Calculated properties

A 2D sheet of Sn3SSe5 (No. 146) (layer count 2) was studied in DFT (r2SCAN) (remark: doubtful), where its ionization potential equals 6.29 eV. a NaSbTe2(11-20) slab (No. 166) (thickness t = 4.4 Å) was studied in PBE0@PBE, where its calculated smallest direct gap equals 2.755 eV. In the lab, bulk NaSbTe2 (alloy, Fm-3m) shows a band gap of 0.47 eV. A neutral zirconium vacancy in ZrN (No. 194) (36-atom host supercell, N-rich regime) was studied in DFT-PBEsol, where its defect formation energy equals 0.82 eV. a zinc-blende HfC(110) slab (No. 216) (thickness t = 14.3 Å) was studied in DFT-PBE, where its mean distance to the nearest neighbour equals 2.152 Å, its distance between the film's outermost nuclei equals 12.38 Å and its shortest distance between two atoms equals 2.108 Å. Within DFT-PBEsol, ZnGeN2 (No. 160) is found to have a shear modulus (Hill average) of 77.66 GPa, a Young's modulus (Hill average) of 201.2 GPa, an elastic constant C11 of 285.5 GPa, an elastic constant C12 of 120.1 GPa, an elastic constant C13 of 86.05 GPa and an elastic constant C33 of 321.7 GPa. ordered NbAs0.875P0.125 (No. 1) was studied in PET-OMAD-S (machine-learned potential), where its energy of formation equals -0.78 eV per atom. Within DFT-PBE, zinc-blende GaN is found to have a volume of 11.8 Å³ per atom. As measured, GaN (P63mc) has a volume of 11.52 Å³/atom (diffraction). A copper-for-nickel substitution in O1-NiO2 (No. 164) ((0001)-oriented, in-plane biaxial strain of -0.5%, 1 of 9 sites doped) was studied in hybrid DFT (HSE06), where its calculated gap between filled and empty levels equals 0.689 eV, its net spin moment of the cell equals 1 μB and its largest spin moment on one atom equals 0.555 μB. Within DFT (LDA), Cd substituting for In in InI (C2/c) (1 in 14) is found to have a calculated widest gap near the Fermi level of 0.584 eV and a calculated gap between filled and empty levels of 0.000 eV. ordered AlP0.8As0.2 (No. 160) was studied in HSEsol, where its calculated band gap equals 1.93 eV. a HfZrTi2N4(11-20) slab (No. 166) (thickness t = 7.8 Å) was studied in DFT-PBEsol, where its density of states within about 0.2 eV of the Fermi level equals 0.539 states/eV per atom. a ZrPtSi(110) slab (No. 216) (thickness t = 10.8 Å) was studied in HSE06@PBE (remark: doubtful: the step to a band edge, which was taken from another method's bands, may not hold here), where its ionization potential equals 3.93 eV. Within DFT (LDA), Pb2SnTiO6 (No. 87) (remark: doubtful: it includes the strain energy of another functional's geometry) is found to have an energy of formation of -2.13 eV per atom. Within PET-OMat-S (machine-learned potential), CoPdGe2 (No. 31) is found to have a shear modulus (Hill average) of 51.82 GPa, a Young's modulus (Hill average) of 138.1 GPa, a Poisson's ratio (Hill average) of 0.333, a longitudinal speed of sound in a polycrystal of 4.891 km/s, a transverse speed of sound in a polycrystal of 2.450 km/s and an elastic Debye temperature of 332.2 K. Within PET-OMat-S (machine-learned potential), Pb2Si3C5 (No. 5) is found to have a volume of 13.2 Å³ per atom. Within MACE-MPA-0 (machine-learned potential), TiW (P21/m) is found to have a volume of 16.2 Å³ per atom.